DFT results

Within SevenNet-l3i5 (machine-learned potential), MgZnIn4O8 [#216] is found to have a longitudinal acoustic velocity (polycrystalline average) of 5.915 km s⁻¹, a polycrystalline transverse sound velocity of 3.041 km s⁻¹ and a Debye temperature from elastic wave velocities of 428.1 K. Within DFT-LDA, Sr2MnCoO6 [P4/mmm] (-3% uniaxial strain along [110]) is found to have a DOS near E_F (about ±0.2 eV) of 0.698 states/eV per atom, a spin polarization P close to the Fermi level of 11.12 % and a maximum spin magnetic moment on a single atom of 2.169 Bohr magnetons. Within revPBE, Hf2CN [#166] is found to have a DOS near E_F (about ±0.2 eV) of 0.228 states/eV per atom and a mean Fermi velocity ⟨v_F⟩ of 8.900 10⁵ m/s. Within DFT (PBEsol), a two-dimensional (2D) nanosheet of W2S3Se (remark: doubtful) is found to have a conduction band minimum below the vacuum level of 3.9 eV. zincblende indium phosphide (under uniaxial strain of +0.75% in the [110] direction) was studied in GLLB-SC, where its CBM effective mass equals 0.08 m0. In the lab, unstrained InP (F-43m) shows an electron mass of 0.079 m_e (interband magnetooptic transitions). CSi2 [#12] (-2.4% isotropic strain within the (100) plane) was studied in DFT (PBE), where its volume per atom equals 13 Å^3/atom. InVCSn [#156] was studied in DFT (PBE), where its DOS near E_F (about ±0.2 eV) equals 0.680 states/eV per atom, its spin polarization P close to the Fermi level equals 38.71 % and its maximum spin magnetic moment on a single atom equals 0.451 Bohr magnetons. hcp Ir [P63/mmc] (+3% biaxial strain in the (11-20) plane, other dimensions held) was studied in WC, where its DOS near E_F (about ±0.2 eV) equals 1.342 states/eV per atom. Zr3GeO8 [#47] (lattice fixed to that of Sn3GeO8) was studied in HSE06@PBE, where its calculated energy band gap equals 3.4 eV. natrite (sodium carbonate) (+1% isotropic strain within the (010) plane) was studied in DFT (PBEsol) (remark: doubtful), where its hole effective mass (harmonic mean over directions) equals 2.931 m0. Within EAM (force field), CuAl3 [#12] (under uniaxial strain of +1.2% in the [100] direction) is found to have a volume per atom of 14 Å^3/atom. AgTe3 [#160] was studied in PET-MAD-S 1.6 (machine-learned potential), where its formation energy from the elements equals 0.1 eV/atom. Within DFT (PBEsol), In3GaN4 [#156] is found to have a volume per atom of 14 Å^3/atom. Within r2SCAN meta-GGA, Ba4CrTaO8 [#65] is found to have a magnetic moment per atom of 0.0 Bohr magnetons per atom. Within DFT (PBE), Ta3NbO10 [#6] (at a pressure of 5 GPa) is found to have a CBM effective mass of 0.56 m0. α-quartz SiO2 [P3121] (at 5 GPa) was studied in PET-MAD-S 1.6 (machine-learned potential) (remark: without LO-TO splitting), where its highest-frequency Γ mode without LO–TO splitting equals 1118 1/cm. Measurements on SiO2 (P3221) at ambient pressure find a highest zone-centre phonon of 1157 cm⁻¹ (1.5 K, infrared reflectivity fit). Within BLYP, Ru [Im-3m] is found to have a volume per atom of 15 Å^3/atom. Experiment gives Ru (P63/mmc) a volume of 13.55 Å³/atom (diffraction). Within rev-vdW-DF2, germanium monosulfide [#160] (remark: without LO-TO splitting) is found to have a highest-frequency Γ mode without LO–TO splitting of 192 1/cm. MgSnS2 [#123] (lattice fixed to that of MgSnSe2) was studied in DFT (PBE), where its ⟨d_NN⟩ equals 2.913 angstrom and its average of the 6 shortest interatomic distances from the S site equals 2.914 angstrom. ZrSiC2 [#186] was studied in DFT (PBEsol) (remark: doubtful), where its static k value equals 26. Within DFT (PBEsol), Pb3S2Se [#164] is found to have a volume per atom of 27 Å^3/atom. SrMnSO2 [#123] was studied in DFT-LDA, where its a equals 3.835 angstrom, its unit-cell edge length c equals 4.534 angstrom, its theoretical density equals 5.145 g/cm³ and its ⟨d_NN⟩ equals 2.146 angstrom. Within RPBE, PbSiGe2 [#156] ([1-100] axis strained by -2.4%, remaining dimensions unchanged) (remark: doubtful: the k-mesh, or the interpolation on it, may be too coarse) is found to have a DOS near E_F (about ±0.2 eV) of 0.134 states/eV per atom. LuTaO4 [Immm] was studied in MACE-MPA-0+D3(BJ) (machine-learned potential), where its K_0 equals 192 GPa.